Within DFT (r2SCAN), monoclinic CoAg2Sn4 (C2/m) is found to have a formation energy of 0.07 eV per atom.

Within optB88-vdW, orthorhombic Sc3Hf2TaPt6 (Cmmm) (remark: doubtful: it includes the strain energy of another functional's geometry) is found to have a formation energy of -1.03 eV per atom.

Within DFT (LDA), rhombohedral SrIn (R-3m) (started as CuPt type) is found to have a density of states within about 0.2 eV of the Fermi level of 0.963 states/eV per atom and a mean Fermi velocity of 4.960 10⁵ m/s.

Within OFR2, hexagonal ScAuGa (P-6m2) is found to have a density of states within about 0.2 eV of the Fermi level of 0.579 states/eV per atom and a mean Fermi velocity of 4.786 10⁵ m/s.

orthorhombic AgC2N3 (Pnma) (+1.5% biaxial strain in the (001) plane) was studied in DFT (r2SCAN), where its lattice constant a equals 16.29 Å, its lattice constant b equals 3.560 Å, its lattice constant c equals 6.099 Å, its density equals 3.267 g/cm³, its mean distance to the nearest neighbour equals 1.340 Å and its shortest distance from Ag to its first shell of neighbours equals 2.072 Å. Measurements on AgC2N3 (Pnma) find a = 16.133, b = 3.612, c = 5.983 Å (diffraction, on the paper's own axes).

trigonal Ga3Al3P4N2 (P3m1) (-2.4% biaxial strain in the (11-20) plane) was studied in PBE0, where its volume equals 16.3 Å³ per atom.

monoclinic K2Zr2O5 (C2/m) was studied in MACE-MPA-0 (machine-learned potential) (remark: without LO-TO splitting), where its highest zone-center phonon equals 783 cm⁻¹.

Within DFT-PBEsol, monoclinic SnGe5 (Cm) (at 1 GPa) is found to have a volume of 24.3 Å³ per atom.

orthorhombic SrAu2GeTe4 (I222) was studied in SevenNet-l3i5 (machine-learned potential) (remark: doubtful: it relaxed to a cell whose proportions differ from the given one's by over 8%), where its lowest optical phonon at the zone centre (negative if imaginary) equals 13.66 cm⁻¹.

tetragonal PF5 (P4/n) was studied in HSE06+D3, where its theoretical band gap equals 8.97 eV.

rock salt HgO (at 8 GPa) was studied in MS1, where its theoretical band gap equals 0.00 eV. Measurements on HgO (montroydite, Pnma) at ambient pressure find a band gap of 1.9 eV.

Within PET-OMat-S (machine-learned potential), Sn4Cd2S3Te3 (P3m1) is found to have a volume of 27.3 Å³ per atom.